DFT results

Q: What does EAM (force field) give for Pd3Pt3Fe2 (P4mm)?
A: The volume is 13.9 Å³ per atom.

Task: estimate the r2SCAN+rVV10 result for Mn2LiO3 (C2/c) (remark: not the ground state).
Answer: net moment 1.50 μB per atom

Task: estimate the GGA-PBEsol result for Hf6CN5 (C2/m) (uniaxially strained by -1.6% along [100]).
Answer: calculated band gap 0.00 eV

Q: What does MS2 give for LiHS (Ama2) (remark: doubtful: it includes the strain energy of another functional's geometry)?
A: The energy of formation is -0.86 eV per atom.
Experiment gives LiHS (phase not stated) a formation enthalpy of -254.4 kJ/mol.

Q: What does revPBE give for ZnAl2O4 spinel (Fd-3m) (-1.5% biaxial strain in the (001) plane)?
A: The energy relative to the unstrained cell is 3.567 meV/atom and the mean in-plane stress, positive in tension is -3.823 GPa.

Q: What does DFT-LDA give for TiTaNbC3 (P3m1) (+0.75% biaxial strain in the (10-10) plane)?
A: The lattice constant c is 7.608 Å, the density is 9.381 g/cm³, the mean distance to the nearest neighbour is 2.177 Å, the shortest distance from Ti to its first shell of neighbours is 2.154 Å, the longest distance from Ti to its first shell of neighbours is 2.186 Å and the strain normal to the (10-10) plane is -0.461 %.

Task: estimate the SevenNet-l3i5 (machine-learned potential) result for TaTiC2 (P4/mmm).
Answer: volume 10.8 Å³ per atom

Q: What does LDA+SOC give for B1 SiC?
A: The density of states within about 0.2 eV of the Fermi level is 0.157 states/eV per atom and the mean Fermi velocity is 5.017 10⁵ m/s.

Q: What does GGA-PBE give for a sheet of NbSnTe4 (remark: doubtful)?
A: The work function is 4.98 eV.

Task: estimate the GGA-PBE result for Zn3InAlO6 (R3m) (+2% biaxial strain in the (0001) plane).
Answer: strain normal to the (0001) plane -1.645 %

Q: What does HSE03 give for a nanosheet of ordered W0.5Mo0.5O3 (biaxially strained in plane by +2.4%)?
A: The calculated smallest direct gap is 1.518 eV.

Q: What does r2SCAN+SOC give for ZrSnGe2 (P-4m2) (remark: doubtful)?
A: The density of states within about 0.2 eV of the Fermi level is 0.132 states/eV per atom.

Task: estimate the r2SCAN meta-GGA result for NiKPS4 (P42/mnm) (+3% biaxial strain in (001), no Poisson relaxation).
Answer: mean distance to the nearest neighbour 2.266 Å, shortest distance from P to its first shell of neighbours 2.046 Å and longest distance from P to its first shell of neighbours 2.051 Å

Task: estimate the GGA-PBE result for ordered Zr0.5Ti0.5N (P4/mmm).
Answer: volume 11.0 Å³ per atom

Task: estimate the DFT-LDA result for ZrPbO2Br2 (P4mm).
Answer: mean electron mass 1.12 electron masses

Q: What does GGA-PBEsol give for ordered Sn0.0625Ge0.1875Si0.75 (Cm) (biaxially strained by +2.4% in the (100) plane)?
A: The longest distance from Ge to its first shell of neighbours is 2.467 Å and the strain normal to the (100) plane is -1.502 %.

Task: estimate the GGA-PBE result for Hf2Si2SO7 (Cm) (+1.8% shear strain between [100] and [010]).
Answer: energy relative to the unstrained cell 0.612 meV/atom and shear stress 0.864 GPa

Q: What does PET-OMAD-S (machine-learned potential) give for CoNiB2 (P21/m) (-1.5% [100] uniaxial strain, lateral dimensions fixed)?
A: The energy relative to the unstrained cell is 2.845 meV/atom and the uniaxial stress, positive in tension is -8.083 GPa.

Task: estimate the r2SCAN meta-GGA result for BaCs4Br6 (R-3c) (+3.6% [11-20] uniaxial strain, lateral dimensions fixed).
Answer: mean electron mass 0.40 electron masses

Q: What does HSEsol give for SnTi2Ba3O9 (Cm)?
A: The calculated band gap is 3.99 eV.

Task: estimate the SevenNet-l3i5 (machine-learned potential) result for Cu3Co (Pmmm).
Answer: energy of formation 0.09 eV per atom

Task: estimate the PBE0@PBE result for Zn4SSe2Te (Pmm2).
Answer: calculated band gap 2.78 eV

Q: What does DFT-LDA give for cuprite (Cu2O)?
A: The hole mass (harmonic mean over directions) is 0.336 m_e.
When it is measured, the hole mass is 0.58 m_e (cuprite).

Q: What does GGA-PBE give for Mn2AgZn (P4/mmm)?
A: The density of states within about 0.4 eV of the Fermi level is 0.662 states/eV per atom and the largest spin moment on one atom is 3.304 μB.

Q: What does MACE-MPA-0 (machine-learned potential) give for Cs6OCl4 (R-3c) (biaxially strained by -1% in the (0001) plane)?
A: The energy relative to the unstrained cell is 0.616 meV/atom and the mean in-plane stress, positive in tension is -0.243 GPa.

Task: estimate the PW91 result for ordered Ta0.25Nb0.75 (Pm-3n).
Answer: energy of formation 0.07 eV per atom

Task: estimate the GGA-PBE result for Cu5ZnP2BiAs (Amm2) (remark: without LO-TO splitting).
Answer: top optical phonon 322 cm⁻¹

Task: estimate the GGA-PBEsol result for YScGa2O6 (P21/c) (-3% biaxial strain in the (001) plane).
Answer: hole mass (harmonic mean over directions) 1.202 m_e, energy relative to the unstrained cell 18.45 meV/atom and mean in-plane stress, positive in tension -8.056 GPa

Q: What does GFN1-xTB (tight binding) give for Ti5HfN6 (C2/m) (uniaxially strained by -1.6% along [100])?
A: The energy relative to the unstrained cell is 2.024 meV/atom and the uniaxial stress, positive in tension is -4.825 GPa.

Task: estimate the GGA-PBEsol result for Al2Sr (Fd-3m) (lattice fixed to that of BaAl2).
Answer: calculated band gap 0.00 eV

Q: What does GFN1-xTB (tight binding) give for Ni3CoGeSi3 (Pm) (biaxially strained by +1% in the (001) plane) (remark: doubtful: it relaxed to a cell whose proportions differ from the given one's by over 8%)?
A: The energy relative to the unstrained cell is 1.152 meV/atom and the mean in-plane stress, positive in tension is 1.512 GPa.

Task: estimate the GGA-PBE result for ordered Al0.5Ga0.5N (P3m1).
Answer: lowest optical phonon at the zone centre (negative if imaginary) 116.7 cm⁻¹, mean electronic relative permittivity 5.176, long-wavelength refractive index (mean over directions) 2.275 and birefringence (extraordinary less ordinary index) 0.038
When Al0.5Ga0.5N (alloy, P63mc) is measured, the electronic permittivity is 4.4 (film, in the basal plane, infrared ellipsometry).